Computed values

We ran DFT-PBE on Ga2SbAs in #115 (superlattice with a 2 + 2 repeat) (remark: doubtful: the k-mesh, or the interpolation on it, may be too coarse) and found that its G_VRH is 29.57 GPa, its Hill-averaged Young's modulus is 74.49 GPa, its Poisson's ratio ν_H in the Hill approximation is 0.259, its calculated Vickers hardness (empirical relation) is 4.466 GPa, its polycrystalline longitudinal sound velocity is 4.181 km/s and its polycrystalline transverse sound velocity is 2.383 km/s.
We ran DFT-PBE on Mo2SSeTe2 in P3m1 (remark: doubtful: it includes the strain energy of another functional's geometry) and found that its formation enthalpy is -0.5 eV/atom.
When FeCoPt in #107 is calculated with MACE-MPA-0 (machine-learned potential), the average volume per atom is 13 Å3/atom.
When PtAg2Au2 in #13 (superlattice with a 2 + 2 repeat) is calculated with DFT-PBEsol, the average volume per atom is 16 Å3/atom.
When Sc2TaNbRu4 in P4/nmm (2 + 2 superlattice) is calculated with SevenNet-l3i5 (machine-learned potential), the K_0 is 197 GPa.
We ran PET-OMAD-S (machine-learned potential) on cubic barium stannate and found that its average volume per atom is 14 Å3/atom. When it is measured, the volume is 13.87 Å³/atom (diffraction).
We ran PET-MAD-S 1.6 (machine-learned potential) on Pb2CSi in #160 and found that its elastic stiffness coefficient c44 is 23.87 GPa and its maximum phonon frequency at Γ (simulation cell) is 448.5 1/cm.
When TiSeS in #164 (superlattice with a 2 + 2 repeat) is calculated with r²SCAN+D3(BJ) (remark: doubtful), the average DOS within approximately ±0.4 eV of the Fermi level is 0.206 states/eV per atom.
When a 2D sheet of Ti2Te2P (bilayer, 180° twist, Te on top of Te) is calculated with rev-vdW-DF2, the electron work function is 5.1 eV.
When CoIrAl2 in #123 is calculated with DFT-PBEsol (remark: doubtful), the highest spin moment of any atom is 0.157 μ_B.
We ran PET-OMat-S+D3(BJ) (machine-learned potential) on SbAsS2I2 in #26 (superlattice with a 2 + 2 repeat) and found that its average volume per atom is 28 Å3/atom.
When TiW2VC2 in Pm is calculated with DFT-PBEsol (remark: doubtful: it includes the strain energy of another functional's geometry), the formation enthalpy is -0.4 eV/atom.
When ZrTaGe2Si2 in P2 (2 + 2 superlattice) is calculated with DFT-PBE, the calculated density is 7.976 g/cm^3, the average nearest-neighbor distance is 2.651 Å, the cell length a is 5.071 Å, the b is 8.700 Å, the unit cell dimension c is 5.132 Å and the β angle of the conventional unit cell is 119.4 deg.
We ran r²SCAN+D3(BJ) on a 2D sheet of InGaS2 (bilayer, 180° twist, S on top of S) and found that its calculated smallest direct gap is 2.007 eV.
We ran DFT (LDA) on a 2D sheet of titanium diselenide (parallel-stacked bilayer with Se directly above non-interfacial Se) and found that its calculated electronic band gap is 0.0 eV.
When a 2D sheet of WSTe (parallel bilayer, S-on-W stacking) is calculated with r²SCAN+D3(BJ), the interlayer binding energy E_b of the two sheets is 0.455 J/m^2.
We ran DFT-r2SCAN on a 2D sheet of ScBiSe2Te (remark: doubtful) and found that its valence band maximum below the vacuum level is 6.5 eV.
When La2MnCoSiGe in Pm (2 + 2 superlattice) is calculated with SevenNet-l3i5 (machine-learned potential), the formation enthalpy is -0.6 eV/atom.
We ran DFT-PBE on RuPd in #166 (superlattice with a 2 + 2 repeat) and found that its calculated density is 11.86 g/cm^3, its average nearest-neighbor distance is 2.656 Å, its cell length a is 2.732 Å, its unit cell dimension c is 26.96 Å, its average distance from Pd to its 12 nearest neighbors is 2.770 Å and its average distance from Ru to its 12 nearest neighbors is 2.708 Å.
We ran DFT-PBE on SnCdS2 in #166 and found that its calculated electronic band gap is 0.2 eV.
We ran TPSS on Sr2TiRuO6 in #123 and found that its spin polarisation in the vicinity of the Fermi level is 2.60 %.
We ran PET-OMat-S (machine-learned potential) on V3Mn3SnPb in P-6m2 (1 + 1 superlattice) and found that its elastic stiffness coefficient c44 is 57.99 GPa and its maximum phonon frequency at Γ (simulation cell) is 292.7 1/cm.
We ran PBE+D3(BJ) on a 2D sheet of indium monoselenide (bilayer, parallel stacking, Se above a hollow site) and found that its valence band maximum below the vacuum level is 5.6 eV.
We ran WC on gamma′-NbCo3 and found that its average volume per atom is 12 Å3/atom.